DFT results

MnC2N2S2 in C2/m (spins 120° spiral) was studied in HSE06+D3(BJ), where its calculated E_gap equals 3.58 eV. Experiment gives MnC2N2S2 (C2/m) a band gap of 4.2 eV (powder, diffuse reflectance).